Crystal, Symmetry, Case, expt., Method, Remark, Result
TiSi₃C₄, "R3m, rhombohedral", -, -, r²SCAN+rVV10, -, mean electron effective mass 0.85 m_e
PoTeSe4, P2/m, +3.6% shear strain between [100] and [010], -, B3PW91, -, calculated smallest direct gap 0.972 eV
ZrPtSSe3, Pm, on the lattice of TiPtSSe3, -, rVV10, -, calculated band gap 0.00 eV
CaAlTaO₅, "C2/c, monoclinic", -, -, GGA-PBEsol, -, formation energy -3.10 eV/atom
La₂AgPt₅Al₄, "Cmmm, orthorhombic", -, -, r²SCAN, -, volume 18.5 Å³/atom
SnSi2, Imma, -1.5% biaxial strain in the (001) plane, -, MS-B86bl, -, density of states within about 0.2 eV of the Fermi level 0.121 states/eV per atom
MgCdZnTe₃, "R3m, rhombohedral", -, -, r²SCAN, -, hole mass (harmonic mean over directions) 0.311 m_e
Fr₂KYCl₆, "Fm3̄m, cubic", -, -, LDA+SOC, -, mean electron effective mass 0.35 m_e
BaCa₂SrNb₂O₉, "P3̄m1, trigonal", -, -, r²SCAN, doubtful: the cell and its end members may not have kept one structure, energy of mixing from Ba3SrNb2O9 and Ca3SrNb2O9 in the P-3m1 structure 4.262 meV/atom
ZrVSn, "I4/mmm, tetragonal", -, -, HSE, without LO-TO splitting, highest zone-center phonon frequency 284 cm-1
InGa₂NAs₂, "Cm, monoclinic", -, -, GGA-PBEsol, -, density of states within about 0.2 eV of the Fermi level 0.091 states/eV per atom; shear modulus (Hill average) 41.27 GPa; Young's modulus (Hill average) 106.0 GPa; Poisson's ratio (Hill average) 0.284; Vickers hardness (empirical estimate) 6.232 GPa; longitudinal speed of sound in a polycrystal 4.830 km/s
In₂Al₃N₅, "I4̄m2, tetragonal", in the In₂Ga₃N₅ lattice, -, LDA, -, calculated band gap 1.06 eV
Li₂Hg₂TeSe, "C2/m, monoclinic", -, -, PET-MAD-S 1.6 (machine-learned potential), -, shear modulus (Hill average) 9.53 GPa; Young's modulus (Hill average) 24.65 GPa; Poisson's ratio (Hill average) 0.294; longitudinal speed of sound in a polycrystal 2.251 km/s; transverse speed of sound in a polycrystal 1.217 km/s; elastic Debye temperature 135.2 K
Mg2Hg2SSe3, P3m1, -, -, GGA-PBEsol, -, volume 26.6 Å³/atom
CV2, P-3m1, +2.4% uniaxial strain along [11-20], -, PET-MAD-S 1.6 (machine-learned potential), -, lowest optical phonon at the zone centre (negative if imaginary) 216.6 cm⁻¹
CdI2-type SiS2, P-3m1, -, "SiS2 (orthorhombic, Ibam): density 2.04 g/cm³", HSE06+D3, -, lattice constant a 3.257 Å; lattice constant c 5.974 Å; density 2.790 g/cm³; mean distance to the nearest neighbour 2.288 Å; mean distance from S to its 3 nearest neighbours 2.288 Å
CaYAu₂Ga₄, "Amm2, orthorhombic", -, -, HSE, doubtful: it includes the strain energy of another functional's geometry, formation energy -0.67 eV/atom
Cs₂AgInCl₆ double perovskite, "Fm3̄m, cubic", -, "volume 28.68 Å³/atom (213 K, diffraction)", HSE, -, volume 29.8 Å³/atom
PbB₂ZrS₃O₃, "P1, triclinic", -, -, GGA-PBEsol, -, volume 16.8 Å³/atom
Ba₂MgInAu₄Zn₄, "C2/m, monoclinic", -, -, GGA-PBEsol, -, density of states within about 0.4 eV of the Fermi level 0.434 states/eV per atom
Cd₄SnSe₅, "I4/mmm, tetragonal", -, -, PET-OMat-S (machine-learned potential), -, volume 24.5 Å³/atom
Lu₂In, "P6₃/mmc, hexagonal", in the Y₂In lattice, -, r²SCAN, without LO-TO splitting, highest zone-center phonon frequency 124 cm-1
InSnF₅, "Immm, orthorhombic", under biaxial strain of -1.5% in the (001) plane, -, HSE, -, calculated smallest direct gap 3.898 eV
Ti6N, P-31m, +1.5% biaxial strain in the (0001) plane, -, PET-OMat-S (machine-learned potential), -, volume 15.8 Å³/atom